DFT results

Crystal & Space group & System & Method & Result & experiment \\
\hline
MgVI$_{4}$ & R$\bar{3}$m & - & rVV10 & mean atomic volume 34 A^3/atom & - \\
chalcopyrite MgSiP$_{2}$ & - & +2% uniaxial strain along [110], other dimensions held & DFT (PBEsol) & E$_{strained}$ − E$_{unstrained}$ 3.146 meV per atom; axial stress under uniaxial loading (tensile positive) 2.409 GPa & - \\
ScKS$_{2}$ & R$\bar{3}$m & - & DFT (r2SCAN) & mean atomic volume 23 A^3/atom & volume = 22.76 Å³/atom (292 K, diffraction) \\
Be$_{2}$PN$_{3}$ & Cmc2$_{1}$ & +1.5% uniaxial strain along [001] & rMS-RPBEl & E$_{strained}$ − E$_{unstrained}$ 2.716 meV per atom; axial stress under uniaxial loading (tensile positive) 7.771 GPa & - \\